Simulation summary

[r²SCAN+U] copper vanadium oxide (Cu5V2O9) in No. 187: gain of the lowest order found, collinear or not, over the try's own = 0.0 meV per magnetic atom, gain of a non-collinear order with the crystal held = 1.3 meV per magnetic atom, gain of a non-collinear order over the lowest collinear one = 0.0 meV per magnetic atom, gain of a non-coplanar order over the lowest flat or collinear one = 0.0 meV per magnetic atom, lead of the lowest order, collinear or not, over parallel spins = 23 meV per magnetic atom, magnetisation with spins free to turn = 0.00 T
[PBEsol+DMFT at 600 K] ruthenium osmium oxide (Ru2OsO6) in No. 136, double counting: following, bands: pbesol, kelvin: 600: magnetic ions' share of the states at the poorer edge of the gap by DMFT, taken as 0 if there is no gap or a wide band sets it = 0.00 %
[r²SCAN+rVV10] vanadium palladium copper phosphide (VPdCuP2) in No. 31: formation energy = -0.52 eV/atom
[r²SCAN+rVV10] Ca2SnS4 in C2/m: formation energy = -1.37 eV/atom
[r²SCAN, harmonic] intermetallic FeBe3 in No. 221: lowest optical phonon at Γ (negative if imaginary) by r2SCAN = 445 cm⁻¹, highest phonon at Γ without the LO shift by r2SCAN = 600 cm⁻¹, lowest phonon among the waves that double the cell (negative if imaginary) by r2SCAN = 220 cm⁻¹, most imaginary phonon (negative, or 0 if there is none) by r2SCAN = 0 cm⁻¹, top of the phonon spectrum by r2SCAN = 630 cm⁻¹, mean phonon frequency by r2SCAN = 440 cm⁻¹
[r²SCAN+rVV10] HgZn2O3 in Pc: formation energy = -1.24 eV/atom
[GW (G0W0@r²SCAN)] K9SrMo5TcO24 in No. 1, start: r²SCAN: calculated band gap = 6.10 eV
[r²SCAN+rVV10] tungsten sulfide (W2S5) in No. 1: density = 6.47 g/cm³, energy above competing phases = 14 meV/atom, cohesive energy = 5.37 eV/atom
[PBE0] manganese iron tungsten oxide (Mn2FeWO6) in No. 146: formation energy = -1.98 eV/atom
[r²SCAN] Pb2Ta2O7 in Ima2: density = 9.41 g/cm³, cohesive energy = 6.23 eV/atom
[r²SCAN] ordered Sn0.5Ge0.5 in No. 216: density = 5.52 g/cm³, energy above competing phases = 30 meV/atom, cohesive energy = 3.54 eV/atom, states at Fermi level = 0.00 per eV per atom
[GGA-PBEsol] niobium chromium zinc carbide (Nb3CrZn2C) in No. 227: net magnetic moment = 0.23 μB/atom
[r²SCAN] intermetallic Cr6Pt in No. 12: density = 8.81 g/cm³, energy above competing phases = 78 meV/atom, cohesive energy = 3.86 eV/atom, states at Fermi level = 0.67 per eV per atom
[r²SCAN] γ-germanium(IV) nitride: strongest infrared line = 480 cm⁻¹, strength of the strongest infrared line = 6901 km/mol per formula unit, strength per volume of all the infrared lines = 131.21 km/mol per Å³, share of the strongest infrared line in the strength of all = 76 %, highest vibration at Γ, without the longitudinal shift = 853 cm⁻¹; vs lab value: highest zone-centre phonon 854 cm⁻¹ (polycrystal, Raman)
[r²SCAN] ordered Ba0.6Ca0.4O in No. 8: volume = 18.3 Å³/atom
[r²SCAN] SrCoMoN3 in P-1: calculated least direct gap = 0.60 eV
[r²SCAN] WFeSi2 in Pbam: volume = 12.3 Å³/atom
[r²SCAN+rVV10] Au2SbSe3 in No. 2: formation energy = -0.12 eV/atom
[r²SCAN] Rb2CuVO4 in C2/c: density = 3.65 g/cm³, energy above competing phases = 83 meV/atom, cohesive energy = 4.69 eV/atom
[r²SCAN] intermetallic MgPtSn2 in No. 160: net magnetic moment = 0.00 μB/atom
[PBEsol+DMFT at 600 K with U = 5.4 eV, J = 0.5 eV and a fixed double counting] chromium germanide (Cr2Ge) in No. 164, u: 5.4, j: 0.5, double counting: fixed, kelvin: 600: magnetic ions' share of the states at the poorer edge of the gap by DMFT, taken as 0 if there is no gap or a wide band sets it = 0.00 %
[r²SCAN+rVV10] niobium vanadium selenide (NbVSe4) in No. 194: calculated band gap = 0.00 eV
[r²SCAN] iron ruthenium germanide (Fe2Ru3Ge) in No. 166: formation energy = 0.11 eV/atom
[G0W0@r²SCAN] α-trisodium hexafluoroaluminate: calculated least direct gap by G0W0 with spin-orbit coupling = 12.83 eV, calculated excess of the least direct gap over the band gap by G0W0 with spin-orbit coupling = 0.08 eV